DFT results

When WNi<sub>3</sub>Zn<sub>2</sub> (P4/mmm) is calculated with r2SCAN, the volume per atom is 12.1 A^3/atom. When CrRh (Cmmm) is calculated with r2SCAN, the volume per atom is 13.5 A^3/atom. When V<sub>4</sub>MoIr<sub>5</sub> (P4/mmm) is calculated with r2SCAN, the volume per atom is 13.9 A^3/atom. When Cs2FeI4 (P21/m) is calculated with r2SCAN+U+rVV10, the volume per atom is 45.5 A^3/atom. When Fe3Ir3Ga2 (Pmmm) is calculated with r2SCAN, the volume per atom is 13.3 A^3/atom. When C<sub>11</sub>H<sub>9</sub>F<sub>3</sub>RuS (P-1) is calculated with r2SCAN+rVV10, the volume per atom is 10.6 A^3/atom. When Pd<sub>2</sub>PtAu (R3m) is calculated with r2SCAN, the volume per atom is 15.7 A^3/atom. We ran r2SCAN+rVV10 on C<sub>15</sub>H<sub>13</sub>ClN<sub>2</sub>O<sub>3</sub> (P-1) and found that its volume per atom is 9.6 A^3/atom. We ran r2SCAN on Mg6PtGa2 (P-62m) and found that its volume per atom is 19.1 A^3/atom. When Na5B2P3O13 (P21) is calculated with r2SCAN, the volume per atom is 11.7 A^3/atom. In experiments on Na5B2P3O13 (P21), the volume is 11.79 Å³/atom (diffraction). When Sc<sub>12</sub>Mg<sub>3</sub>Hf (P4/mmm) is calculated with r2SCAN, the volume per atom is 24.4 A^3/atom. We ran r2SCAN+rVV10 on TlLaTeSe (R3m) and found that its volume per atom is 34.4 A^3/atom. When K<sub>3</sub>AgF<sub>6</sub> (P2<sub>1</sub>/c) is calculated with r2SCAN, the volume per atom is 17.4 A^3/atom. When In2S3 (Cc) is calculated with r2SCAN+rVV10, the volume per atom is 25.9 A^3/atom. When In2S3 (R-3c) is measured, the volume is 21.83 Å³/atom (diffraction). We ran r2SCAN+rVV10 on Tl3Sr2US6 (C2/m, monoclinic) and found that its volume per atom is 27.8 A^3/atom. We ran r2SCAN on NbMo<sub>8</sub> (I4/mmm) and found that its volume per atom is 15.9 A^3/atom. When La<sub>3</sub>MgPd<sub>8</sub> (R3m) is calculated with r2SCAN, the volume per atom is 19.4 A^3/atom. When Rb<sub>2</sub>AgBrCl<sub>6</sub> (I4/mmm) is calculated with r2SCAN+rVV10, the volume per atom is 28.9 A^3/atom. When Cs<sub>3</sub>Cu<sub>3</sub>P<sub>2</sub> (R-3m) is calculated with r2SCAN+rVV10, the volume per atom is 27.9 A^3/atom. When WFe<sub>5</sub>Al<sub>4</sub> (P4/mmm) is calculated with r2SCAN, the volume per atom is 12.7 A^3/atom. When TlSi3BO8 (P-1) is calculated with r2SCAN, the volume per atom is 12.8 A^3/atom. We ran r2SCAN on Rh<sub>2</sub>AgSn<sub>4</sub> (R-3m) and found that its volume per atom is 21.2 A^3/atom. We ran r2SCAN+rVV10 on La<sub>3</sub>SnN<sub>2</sub> (Pmmn) and found that its volume per atom is 24.9 A^3/atom. When Ca6Ga2Sb (Immm) is calculated with r2SCAN, the volume per atom is 30.9 A^3/atom. When Na4Pd3IrO8 (C2/m) is calculated with r2SCAN, the volume per atom is 11.9 A^3/atom. When Hf2V3Mn (R-3m) is calculated with r2SCAN, the volume per atom is 16.2 A^3/atom. We ran r2SCAN on Th<sub>2</sub>C<sub>2</sub>Se (C2/c) and found that its volume per atom is 20.1 A^3/atom. When Y<sub>2</sub>NbRu<sub>5</sub>B<sub>2</sub> (P4/mbm) is calculated with r2SCAN, the volume per atom is 14.4 A^3/atom. When CaLaIn<sub>2</sub> (P4/mmm) is calculated with r2SCAN, the volume per atom is 30.1 A^3/atom. When Zr<sub>2</sub>Pt<sub>9</sub>Sn (P4/mmm) is calculated with r2SCAN, the volume per atom is 16.3 A^3/atom. We ran r2SCAN on Sr<sub>2</sub>Cu<sub>2</sub>In (Cmmm) and found that its volume per atom is 26.1 A^3/atom. When D0a NbNi<sub>3</sub> is calculated with r2SCAN, the volume per atom is 12.0 A^3/atom. As measured, it has a volume of 12.32 Å³/atom (diffraction).